Calculated properties

Crystal & Symmetry & Case & measured & Functional & Remark & Phonon-limited in-plane resistivity ρ$_{ab}$ at 300 K [μΩ cm] & c-axis electron-phonon resistivity at 300 K [μΩ cm] & Total EPC strength λ & Electron mean free path (EMFP) at 300 K [nm] \\
\hline
Ta$_2$Ge & No. 140 & cell parameters taken from Hf$_2$Ge & unstrained Ta2Ge (phase not stated): resistivity 330 μΩ cm (298 K) & PBEsol & - & 133.8 & 73.79 & 1.032 & 1.685 \\
AuPtLa$_2$ & No. 160 & - & - & r2SCAN & - & 34.80 & 44.60 & 0.316 & 6.861 \\
B$_3$N$_2$As & No. 156 & under 2 GPa pressure & - & PBEsol & - & 13.91 & 24.62 & 0.431 & 11.41 \\
Al$_3$IrNb$_2$ & No. 194 & - & - & PBEsol & - & 56.15 & 27.67 & 0.369 & 5.011 \\
Ba2AlAu & P3m1 & on the lattice of Ba2MgAu & - & r2SCAN & - & 173.5 & 170.0 & 0.841 & 1.812 \\
AgSrSi & No. 119 & - & - & r2SCAN & - & 154.4 & 126.5 & 1.037 & 2.202 \\
CuTaTi & No. 129 & - & - & r2SCAN & - & 20.80 & 63.00 & 0.666 & 3.179 \\
RuV & No. 129 & - & - & r2SCAN & - & 21.55 & 42.40 & 0.723 & 3.976 \\
full-Heusler SnPd$_2$Sc & - & uniaxially strained by +2% along [001] & unstrained SnPd2Sc (Fm-3m): electron–phonon coupling constant 0.52 (polycrystal, by McMillan's formula, inverted McMillan formula from Tc and the Debye temperature); unstrained SnPd2Sc (Fm-3m): resistivity 86.38 μΩ cm (polycrystal, 300 K, ac van der Pauw four-probe) & r2SCAN & - & 49.64 & 46.38 & 0.777 & 3.596 \\
TiNb5N6 & P-62m & - & - & r2SCAN & - & 48.01 & 22.83 & 0.348 & 5.849 \\
Cu$_2$BaSi & No. 194 & - & - & r2SCAN & - & 17.89 & 60.11 & 0.409 & 9.227 \\
Ir$_3$Ru & No. 139 & - & - & PBEsol & - & 5.290 & 5.480 & 0.434 & 7.963 \\
InTaS$_2$ & No. 187 & uniaxially strained by -1.2% along [0001] & - & r2SCAN & - & 47.20 & 53.18 & 0.621 & 6.145 \\
TiHf$_2$N$_2$ & No. 166 & cell parameters taken from Hf$_2$ZrN$_2$ & - & r2SCAN & - & 115.1 & 63.00 & 0.573 & 3.021 \\
Ti2RhSi2 & P4/mbm & - & - & r2SCAN & doubtful & 181.1 & 38.42 & 0.266 & 4.272 \\
PtNb$_2$ & No. 140 & - & - & r2SCAN & - & 58.70 & 46.82 & 0.572 & 2.780 \\
bcc tungsten & - & ε = +1% along [111], all other strain components zero & unstrained W (Im-3m): resistivity 5.5 μΩ cm (293 K), electron–phonon coupling constant 0.26 (femtosecond pump-probe reflectivity); unstrained W (body-centered cubic, Im-3m): resistivity 5.5 μΩ cm & PBEsol & - & 5.297 & 5.349 & 0.301 & 16.94 \\
Zr$_2$CAs & No. 194 & - & - & r2SCAN & - & 32.25 & 108.6 & 0.654 & 3.559 \\
Sr2ZnGa3Al4 & P-4m2 & - & - & r2SCAN & - & 15.84 & 139.9 & 0.322 & 11.78 \\
fcc palladium & - & uniaxially strained by -1.6% along [111] & unstrained Pd (Fm-3m): resistivity 11 μΩ cm (bulk), resistivity 10.8 μΩ cm (bulk value) & r2SCAN & - & 9.413 & 8.876 & 0.392 & 7.849 \\
tricopper antimonide (Cu$_3$Sb) & No. 139 & cell parameters taken from Ni$_3$Sb & - & r2SCAN & - & 6.968 & 7.357 & 0.386 & 12.00 \\
Sc$_2$SbTe & No. 187 & - & - & r2SCAN & - & 26.96 & 17.33 & 0.182 & 10.13 \\
HfNbN2 & P-3m1 & on the lattice of HfZrN2 & - & PBEsol & - & 72.88 & 48.43 & 0.353 & 5.628 \\
Ti6BSb2 & P-62m & - & - & PBEsol & doubtful & 152.4 & 24.04 & 0.198 & 6.492 \\
Zn$_3$La$_2$ & No. 164 & cell parameters taken from Sr$_2$Zn$_3$ & - & PBEsol & - & 70.40 & 210.3 & 0.664 & 2.345 \\
AlInSrGe$_2$ & No. 156 & - & - & PBEsol & doubtful & 46.83 & 102.2 & 0.222 & 12.76 \\
gold (Au) & No. 225 & uniaxially strained by -3% along [001] & unstrained Au (Fm-3m): resistivity 2.2 μΩ cm (bulk value), electron–phonon coupling constant 0.13 (femtosecond pump-probe reflectivity); unstrained Au (fcc, Fm-3m): resistivity 2.22 μΩ cm (298 K) & r2SCAN & doubtful: the k-mesh, or the interpolation on it, may be too coarse & 2.886 & 2.834 & 0.212 & 30.78 \\
Sc$_2$S & No. 129 & - & - & r2SCAN & - & 64.70 & 65.37 & 0.374 & 3.957 \\
HfScN$_2$ & No. 123 & - & - & r2SCAN & - & 10.23 & 9.687 & 0.411 & 11.05 \\
Zn$_2$RhBa & No. 160 & cell parameters taken from BaRhCu$_2$ & - & r2SCAN & - & 31.38 & 104.6 & 0.513 & 5.644 \\
Sr2Ir3Au & R-3m & - & - & PBEsol & doubtful & 117.5 & 203.2 & 1.346 & 1.404 \\
AlZnNiZr & No. 164 & cell parameters taken from ZrNiAuAl & - & r2SCAN & - & 99.32 & 89.48 & 0.611 & 3.722 \\